{"compound": "Mn2O3F", "space_group": "Imma", "method": "r²SCAN+U", "atomic volume [Å^3/atom]": 10.0}
{"compound": "Ti2MnCo3", "space_group": "P-3m1", "method": "r2SCAN meta-GGA", "atomic volume [Å^3/atom]": 12.8}
{"compound": "Ni3VSeS3", "space_group": "R3m", "method": "r2SCAN meta-GGA", "atomic volume [Å^3/atom]": 18.5}
{"compound": "PaHBr2", "space_group": "R3m", "method": "r²SCAN+rVV10", "atomic volume [Å^3/atom]": 23.2}
{"compound": "K2UPuO6", "space_group": "Fm-3m", "method": "r2SCAN meta-GGA", "atomic volume [Å^3/atom]": 15.9}
{"compound": "C9H20N2O4", "space_group": "Cmc21", "method": "r²SCAN+rVV10", "atomic volume [Å^3/atom]": 7.8}
{"compound": "Ti3Ir2Ge3", "space_group": "P-62m", "method": "r2SCAN meta-GGA", "atomic volume [Å^3/atom]": 15.9}
{"compound": "Tb4Zn5Ge6", "space_group": "Cmc21", "method": "r2SCAN meta-GGA", "atomic volume [Å^3/atom]": 20.3}
{"compound": "KMn5Br12", "space_group": "C2/m", "method": "r²SCAN+U+rVV10", "atomic volume [Å^3/atom]": 28.1}
{"compound": "Mg2RuIrSn4", "space_group": "Amm2", "method": "r2SCAN meta-GGA", "atomic volume [Å^3/atom]": 20.4}
{"compound": "La3SiN", "space_group": "Pnma", "method": "r²SCAN+rVV10", "atomic volume [Å^3/atom]": 24.9}
{"compound": "V5GaAl2", "space_group": "I4/mmm", "method": "r2SCAN meta-GGA", "atomic volume [Å^3/atom]": 14.0}
{"compound": "HfTiNi4", "space_group": "F-43m", "method": "r2SCAN meta-GGA", "atomic volume [Å^3/atom]": 12.9}
{"compound": "YFe2B2", "space_group": "I4/mmm", "method": "r2SCAN meta-GGA", "atomic volume [Å^3/atom]": 11.9}
{"compound": "LaCeCuS4", "space_group": "P21/m", "method": "r2SCAN meta-GGA", "atomic volume [Å^3/atom]": 21.7}
{"compound": "RbBaHgBr5", "space_group": "C2/c", "method": "r²SCAN+rVV10", "atomic volume [Å^3/atom]": 40.5}
{"compound": "Li2SrYF8", "space_group": "I-4", "method": "r2SCAN meta-GGA", "atomic volume [Å^3/atom]": 12.9}
{"compound": "RbCu2BrCl2", "space_group": "P21/m", "method": "r²SCAN+rVV10", "atomic volume [Å^3/atom]": 24.1}
{"compound": "Ca3Au8Sn", "space_group": "R3m", "method": "r2SCAN meta-GGA", "atomic volume [Å^3/atom]": 21.0}
{"compound": "Pd9Si2Sb", "space_group": "P4/mmm", "method": "r2SCAN meta-GGA", "atomic volume [Å^3/atom]": 14.9}
{"compound": "DyFe2PaO8", "space_group": "I-4m2", "method": "r²SCAN+U", "atomic volume [Å^3/atom]": 13.4}
{"compound": "Ba2Cu3ZnGe4", "space_group": "P-4m2", "method": "r2SCAN meta-GGA", "atomic volume [Å^3/atom]": 20.3}
{"compound": "In3Al2F9", "space_group": "R-3c", "method": "r2SCAN meta-GGA", "atomic volume [Å^3/atom]": 15.9}
{"compound": "C6H6AsBrO3", "space_group": "P21/c", "expt.": "volume = 11.80 Å³/atom (200 K, diffraction)", "method": "r²SCAN+rVV10", "atomic volume [Å^3/atom]": 11.2}